Within GGA-PBE, NaCuCl2 (P3m1) is found to have an effective mass of electrons of 0.33 mₑ.

Within GGA-PBE, the tetragonal LuNaO2 (001) surface (I41/amd, no. 141) (10.1 Å film) is found to have an electron affinity (EA) of 1.4 eV.

rhombohedral HfO6SnZn2 (R3, no. 146) was studied in GGA-PBEsol, where its computed largest energy gap near the Fermi level equals 2.630 eV and its computed HOMO-LUMO gap equals 2.630 eV.

the orthorhombic GeNiTi (100) surface (Pnma, no. 62) (9.2 Å film) was studied in LDA, where its E_surf equals 2.7 J m⁻².

Within PET-OMat-S (machine-learned potential), the (11-20) surface of NiAs-type NiTe (P63/mmc) (6.0 Å film) is found to have an E_surf of 0.5 J m⁻².

monoclinic Al3As3GaP (Pm, no. 6) was studied in GGA-PBEsol, where its lattice constant a equals 6.514 Å, its b equals 3.966 Å and its lattice parameter c equals 6.861 Å.

the rock-salt NSc (001) surface (6.8 Å film) was studied in revPBE, where its ionization potential (IP) equals 3.4 eV.

Within LDA, a (110) film of LiAl (about 11 Å thick, with Cd for the outermost Li) (remark: doubtful) is found to have a DOS within ~0.2 eV of E_F of 0.348 states/eV per atom.

orthorhombic HfNbO8V2 (Pmmm, no. 47) was studied in r²SCAN, where its computed band gap E_g equals 0.0 eV.

orthorhombic HfO12Pb4TiZr2 (Amm2, no. 38) was studied in GGA-PBEsol, where its effective mass of electrons equals 0.31 mₑ.

Within PBE+D3(BJ), hexagonal MoSSe (P63mc, no. 186) is found to have an average volume per atom of 18 A^3/atom.

A zinc-on-indium substitution in tetragonal BInSb2 (P-4m2, no. 115) (25% Zn) was studied in GGA-PBE, where its DOS within ~0.4 eV of E_F equals 0.235 states/eV per atom.

Within BLYP, a neutral nitrogen interstitial in monoclinic InN6Sc3Y2 (Cm, no. 8) (24-atom cell, from the pure elements) (remark: doubtful: it includes the strain energy of another functional's geometry) is found to have a formation energy of 3.4 eV.

Within GGA-PBEsol, L12 HfRh3 is found to have an average volume per atom of 15 A^3/atom. Experimentally, it has a volume of 14.96 Å³/atom (diffraction).

Within MACE-MPA-0+D3(BJ) (machine-learned potential), an isolated sheet of monoclinic MoS3Se3W2 (Cm, no. 8) (1 layer) is found to have an E_f of -0.7 eV per atom.

Within r²SCAN, Pb substituting for Al in AlSb (P3m1) (1 in 18) (remark: doubtful) is found to have a net spin magnetisation per cell of 0.500 μB and a largest local spin magnetic moment μ_spin of 0.037 μB.